{"compound": "CdZn4S2Te3", "space_group": "R3m, rhombohedral", "system": "biaxially strained by +0.8% in the (10-10) plane", "method": "MACE-MPA-0+D3(BJ) (machine-learned potential)", "lowest optical phonon at the zone centre (negative if imaginary) [cm⁻¹]": 25.61}
{"compound": "wurtzite AlN", "space_group": "P63mc", "system": "-0.8% biaxial strain in the (11-20) plane", "experimental value": "unstrained AlN (P63mc): volume = 10.43 Å³/atom (diffraction)", "method": "DFT-LDA", "volume [Å³/atom]": 10.0}
{"compound": "MgHg3S2Te2", "space_group": "Amm2, orthorhombic", "method": "HSE06 hybrid DFT", "energy of formation [eV/atom]": -0.48}
{"compound": "delafossite AgInO2", "space_group": "R-3m", "system": "+2.4% uniaxial strain along [1-100]", "experimental value": "unstrained AgInO2 (3-layer polytype, R-3m): band gap = 2.05 eV (powder, diffuse reflectance)", "method": "rMS-RPBEl", "computed band gap [eV]": 0.26}
{"compound": "Rb2SeBr4", "space_group": "I4/mmm", "method": "HSE06 hybrid DFT", "volume [Å³/atom]": 39.9}
{"compound": "Y3AsS2", "space_group": "P-3m1, trigonal", "method": "DFT (PBEsol)", "energy of formation [eV/atom]": -1.98}
{"compound": "Sr2GaNbO6", "space_group": "I4/m, tetragonal", "method": "DFT (PBEsol)", "remark": "doubtful: the cell is unstable against strain in DFT", "bulk modulus [GPa]": 171}
{"compound": "Hf6TaNbAl4", "space_group": "C2/m", "method": "PET-OMAD-S (machine-learned potential)", "transverse speed of sound in a polycrystal [km/s]": 2.211, "elastic Debye temperature [K]": 277.1}
{"compound": "MgSc2Zn", "space_group": "Fm-3m", "method": "r2SCAN meta-GGA", "electron-phonon coupling constant λ": 0.296, "electrons' mean free path at 300 K [nm]": 4.223}
{"compound": "SnSi2Ge2", "space_group": "Cm, monoclinic", "system": "at 1.5 GPa", "method": "HSE06 hybrid DFT", "lowest optical phonon at the zone centre (negative if imaginary) [cm⁻¹]": 61.97}
{"compound": "CdSiN2", "space_group": "I-42d, tetragonal", "system": "biaxially strained by +1.2% in the (001) plane", "method": "DFT (PBEsol)", "energy relative to the unstrained cell [meV/atom]": 2.104, "mean in-plane stress, positive in tension [GPa]": 2.405}
{"compound": "ScAgS2", "space_group": "P3m1, trigonal", "method": "DFT (PBEsol)", "elastic constant C13 [GPa]": 65.03, "elastic constant C33 [GPa]": 125.9, "elastic constant C44 [GPa]": 12.72, "Poisson's ratio (Hill average)": 0.381, "longitudinal speed of sound in a polycrystal [km/s]": 4.899, "transverse speed of sound in a polycrystal [km/s]": 2.150}
{"compound": "CuIn2PS2", "space_group": "I-4m2, tetragonal", "method": "HSE06 hybrid DFT", "computed band gap [eV]": 0.99}
{"compound": "MgZn5Se6", "space_group": "Cm, monoclinic", "method": "r2SCAN meta-GGA", "energy of formation [eV/atom]": -0.94}
{"compound": "Sr2GaO4", "space_group": "I4/mmm, tetragonal", "method": "v2-sregTM", "remark": "doubtful: the average over energy may be far from the value at the Fermi level itself, and can even change the other way", "density of states within about 0.2 eV of the Fermi level [states/eV per atom]": 1.349}
{"compound": "SrSbAs", "space_group": "P3m1", "system": "on the lattice of BaSbAs", "method": "HSEsol", "remark": "doubtful", "mean Fermi velocity [10⁵ m/s]": 5.122}
{"compound": "In2Ga3AlP6", "space_group": "Pmm2, orthorhombic", "method": "PET-MAD-S 1.6 (machine-learned potential)", "volume [Å³/atom]": 22.0}
{"compound": "PtAg2Cu", "space_group": "Cmmm", "system": "on the lattice of PtPd2Cu", "method": "DFT (PBEsol)", "density of states within about 0.2 eV of the Fermi level [states/eV per atom]": 0.340, "mean Fermi velocity [10⁵ m/s]": 7.812, "Drude plasma energy (mean over directions) [eV]": 6.832, "resistivity times mean free path, ρλ (mean over directions) [10⁻¹⁶ Ω m²]": 9.557}
{"compound": "In4AlPSb4", "space_group": "R3m, rhombohedral", "method": "BLYP", "density of states within about 0.2 eV of the Fermi level [states/eV per atom]": 0.040}
{"compound": "RuRhPtAl3", "space_group": "Amm2", "system": "-3% biaxial strain in the (001) plane", "method": "r2SCAN meta-GGA", "lowest optical phonon at the zone centre (negative if imaginary) [cm⁻¹]": 115.7}
{"compound": "PtZn2Ge", "space_group": "P63/mmc", "method": "HSE06 hybrid DFT", "lowest optical phonon at the zone centre (negative if imaginary) [cm⁻¹]": 43.99}
{"compound": "CdZn2SSe2", "space_group": "I-4m2, tetragonal", "system": "cell parameters taken from MgZn2SSe2", "method": "HSE06 hybrid DFT", "computed band gap [eV]": 2.25}
{"compound": "AlZrIn6", "space_group": "P4/mmm, tetragonal", "system": "cell parameters taken from MgZrIn6", "method": "r2SCAN meta-GGA", "computed band gap [eV]": 0.00}
{"compound": "Zr2AgAuZn2", "space_group": "P-6m2, hexagonal", "system": "at 2.5 GPa", "method": "HSE06 hybrid DFT", "volume [Å³/atom]": 17.5}
{"compound": "MoSi", "space_group": "P213, cubic", "method": "DFT (PBEsol)", "volume [Å³/atom]": 14.1}
{"compound": "Cd5SSeTe3", "space_group": "R3m, rhombohedral", "system": "uniaxial ε_[0001] = +1.6%, ε_⊥ = 0", "method": "r2SCAN meta-GGA", "energy relative to the unstrained cell [meV/atom]": 1.903, "uniaxial stress, positive in tension [GPa]": 1.181}
{"compound": "Sc3CoAu2", "space_group": "P4/mmm, tetragonal", "method": "DFT (PBEsol)", "energy of formation [eV/atom]": -0.66}
{"compound": "Mg2Cd2SSe3", "space_group": "P3m1, trigonal", "method": "r2SCAN meta-GGA", "volume [Å³/atom]": 26.7}
{"compound": "HgMg3Te4", "space_group": "P-43m", "method": "DFT (PBEsol)", "highest zone-centre vibration of the computed cell [cm⁻¹]": 263.5}
{"compound": "In2AlAsSb2", "space_group": "I-4m2, tetragonal", "system": "biaxially strained by +1.5% in the (001) plane", "method": "DFT (PBEsol)", "remark": "without LO-TO splitting", "top optical phonon [cm-1]": 308}
{"compound": "Ba5Mg", "space_group": "P-62m", "method": "DFT-LDA", "computed band gap [eV]": 0.00}
{"compound": "LaAgZnSb2", "space_group": "P3m1, trigonal", "method": "PET-MAD-S 1.6 (machine-learned potential)", "energy of formation [eV/atom]": -0.63}